wadeite (K2ZrSi3O9): calculated and measured properties

Volume. Calculations give 13.98 Å³/atom with r²SCAN+rVV10, 14.19 Å³/atom with DFT-r2SCAN and 14.32 Å³/atom with DFT-HSE06. In the lab it is 14.02 Å³/atom (diffraction) and 14.14 Å³/atom (diffraction).

Formation energy. Calculations give -3.062 eV/atom with DFT-r2SCAN, -3.1 eV/atom with r²SCAN+rVV10 and -2.941 eV/atom with DFT-HSE06. In the lab it is -4569.9 kJ/mol, or -3.1576 eV/atom (formation enthalpy, wadeite, 298 K, drop-solution calorimetry).

Density. Calculations give 3.15 g/cm³ with r²SCAN+rVV10, 3.07 g/cm³ with DFT-HSE06 and 3.1 g/cm³ with DFT-r2SCAN. Measurements give 3.1 g/cm³ (wadeite), 3.115 g/cm³ (wadeite), 3.15 g/cm³ (wadeite) and 3.16 g/cm³ (wadeite, calculated from X-ray cell).